Calculated properties

HSE run on chalcopyrite MgSiAs2, Mn-for-Mg substitution, sublattice concentration 1/10 finished: calculated widest band gap in the vicinity of the Fermi level = 1.690 eV, calculated energy gap between occupied and unoccupied states = 1.690 eV, net spin magnetisation per cell = 5 Bohr magnetons, highest spin moment of any atom = 4.515 Bohr magnetons [measured: undoped MgSiAs2 (I-42d): band gap 1.83 eV]
HISS run on GaSF, I-for-S substitution in a sheet, sublattice concentration 1/12 finished: calculated widest band gap in the vicinity of the Fermi level = 4.711 eV, highest spin moment of any atom = 0.023 Bohr magnetons
B3PW91 run on TiS3 (P21/m) finished: calculated widest band gap in the vicinity of the Fermi level = 1.413 eV, calculated energy gap between occupied and unoccupied states = 1.413 eV [measured: band gap 0.9 eV (77 K, photocurrent spectroscopy)]
GGA-PBEsol run on ordered Mg0.5Zn0.5S (P3m1), Au-for-Mg substitution, sublattice concentration 1/9 finished: calculated widest band gap in the vicinity of the Fermi level = 1.835 eV, calculated energy gap between occupied and unoccupied states = 0.000 eV
HSE run on wurtzite-stannite HgCu2SiSe4, Sb-for-Hg substitution, sublattice concentration 1/4 finished: calculated widest band gap in the vicinity of the Fermi level = 1.083 eV, calculated energy gap between occupied and unoccupied states = 0.000 eV
HSE run on Cu3Na2FrP2 (R-3m), neutral vacancy on the P sublattice, simulation box of 32 atoms finished: calculated widest band gap in the vicinity of the Fermi level = 1.215 eV, calculated energy gap between occupied and unoccupied states = 0.000 eV
HSE run on AlIn2Sc3N6 (P2/m), Si-for-In substitution, sublattice concentration 1/4 finished: calculated widest band gap in the vicinity of the Fermi level = 1.622 eV, calculated energy gap between occupied and unoccupied states = 0.000 eV
r²SCAN run on MgO (P3m1), Cl-for-O substitution (site 4 of 6), sublattice concentration 1/24 finished: calculated widest band gap in the vicinity of the Fermi level = 4.037 eV, calculated energy gap between occupied and unoccupied states = 0.000 eV [measured: undoped MgO (Fm-3m): band gap 7.77 eV]
HSE run on Al7GaP7As (Cm), Si-for-Al substitution (site 5 of 7), 14.3% Si doping (remark: doubtful) finished: calculated widest band gap in the vicinity of the Fermi level = 1.500 eV
r²SCAN run on tetragonal scheelite VBiO4 finished: calculated widest band gap in the vicinity of the Fermi level = 2.419 eV, calculated energy gap between occupied and unoccupied states = 2.419 eV
LC-ωPBE run on VKS2O8 (R-3) (remark: doubtful) finished: calculated widest band gap in the vicinity of the Fermi level = 9.333 eV
B3LYP run on RbAgO2 (C2/c), Se substituting for O, 1 in 16 finished: calculated widest band gap in the vicinity of the Fermi level = 2.693 eV, calculated energy gap between occupied and unoccupied states = 2.693 eV
HSE run on In3AlSb4 (I-42m), Ga substituting for In (site 2 of 2), 1 in 12 finished: calculated widest band gap in the vicinity of the Fermi level = 0.787 eV, calculated energy gap between occupied and unoccupied states = 0.787 eV
HSE run on Cu2SrO4 (I41/a), S-for-O substitution, sublattice concentration 1/16 finished: calculated widest band gap in the vicinity of the Fermi level = 1.626 eV, calculated energy gap between occupied and unoccupied states = 1.626 eV
HSE run on delafossite CuLaO2 (R-3m), In-for-Cu substitution, sublattice concentration 1/8 finished: calculated widest band gap in the vicinity of the Fermi level = 1.761 eV, calculated energy gap between occupied and unoccupied states = 1.761 eV
r²SCAN run on HgTe (F-43m), Sb-for-Hg substitution, sublattice concentration 1/16 finished: calculated widest band gap in the vicinity of the Fermi level = 0.285 eV, calculated energy gap between occupied and unoccupied states = 0.000 eV [measured: undoped HgTe (F-43m): band gap 0.0 eV (300 K)]